Simulation summary

Within SCAN, D023 ZrAl3 (I4/mmm) is found to have a cell volume per atom of 17.2 Å³/atom. In experiments on ZrAl3 (I4/mmm), the volume is 17.26 Å³/atom (diffraction). IrAs3 (iridium triarsenide) (Im-3, no. 204) was studied in B3LYP, where its cell volume per atom equals 20.0 Å³/atom. In experiments on it, the volume is 18.97 Å³/atom (diffraction). Within RPBE, NaTl-type LiIn is found to have a cell volume per atom of 21.4 Å³/atom. Measurements on it find a volume of 19.53 Å³/atom (diffraction). Within rev-vdW-DF2, hafnium indium carbide MAX phase (P6_3/mmc, no. 194) is found to have a cell volume per atom of 17.5 Å³/atom. Within RPBE, KF (potassium fluoride) (Fm-3m, no. 225) is found to have a cell volume per atom of 21.8 Å³/atom. In the lab, it shows a volume of 19.11 Å³/atom (diffraction). InBr (indium(I) bromide) (Cmcm, no. 63) was studied in MACE-MPA-0 (a learned potential that was trained on PBE), at its own relaxed structure and not DFT's, where its cell volume per atom equals 34.9 Å³/atom. When it is measured, the volume is 32.67 Å³/atom (diffraction). orthorhombic strontium hydride was studied in vdW-DF3-opt2, where its cell volume per atom equals 14.5 Å³/atom. Experimentally, it has a volume of 14.93 Å³/atom (293 K, diffraction). monoclinic germanium phosphide (C2/m, no. 12) was studied in MACE-MPA-0 (a learned potential that was trained on PBE), at its own relaxed structure and not DFT's, where its cell volume per atom equals 22.7 Å³/atom. Measurements on it find a volume of 20.75 Å³/atom (90 K, diffraction). Within DFT-HSE06, cotunnite-type lead(II) bromide (Pnma, no. 62) is found to have a cell volume per atom of 32.4 Å³/atom. In the lab, PbBr2 (Pnma) shows a volume of 30.32 Å³/atom (diffraction). BiTaO4 (Pnna) was studied in B3LYP, where its cell volume per atom equals 14.4 Å³/atom. As measured, it has a volume of 13.72 Å³/atom (diffraction). ferberite (iron(II) tungstate) (P2/c, no. 13) was studied in DFT (LDA), where its cell volume per atom equals 10.3 Å³/atom. When it is measured, the volume is 11.13 Å³/atom (diffraction). FeB-type YPt (Pnma) was studied in DFT (LDA), where its cell volume per atom equals 20.9 Å³/atom. SrSeO4 (strontium selenate) (P2_1/c, no. 14) was studied in BEEF-vdW, where its cell volume per atom equals 15.6 Å³/atom. Measurements on it find a volume of 14.52 Å³/atom (diffraction). phase II cesium nitrate was studied in rVV10, where its cell volume per atom equals 17.2 Å³/atom. Experimentally, it has a volume of 18.00 Å³/atom (diffraction). Within HSEsol, defect chalcopyrite HgIn2Te4 (I-4, no. 82) is found to have a cell volume per atom of 34.4 Å³/atom. As measured, HgIn2Te4 (I-4) has a volume of 33.81 Å³/atom (diffraction). Cr3B4 (Immm, no. 71) was studied in rVV10, where its cell volume per atom equals 8.0 Å³/atom. As measured, Cr3B4 (Immm) has a volume of 8.20 Å³/atom (diffraction).